DFT results

[AM05] Y-Pd-Mn-Ga compound Y₂PdMn₃Ga₄ (#115): electronic density of states near the Fermi level (within about 0.2 eV) = 0.744 states/eV per atom, spin polarisation near the Fermi level = -15.36 %, maximum spin magnetic moment on a single atom = 3.555 μ_B
[hybrid DFT (HSE06)] CsAgS3 (C2/c), -1% biaxial strain in the (001) plane: atomic volume = 30 Å³ per atom
[DFT (r2SCAN)] Ag-In-Bi compound AgInBi (#160): enthalpy of formation = 0.1 eV/atom
[DFT (r2SCAN)] CoNb2O6 (P42/mnm): atomic volume = 11 Å³ per atom; vs measured: CoNb2O6 (Pbcn): volume = 11.32 Å³/atom (diffraction)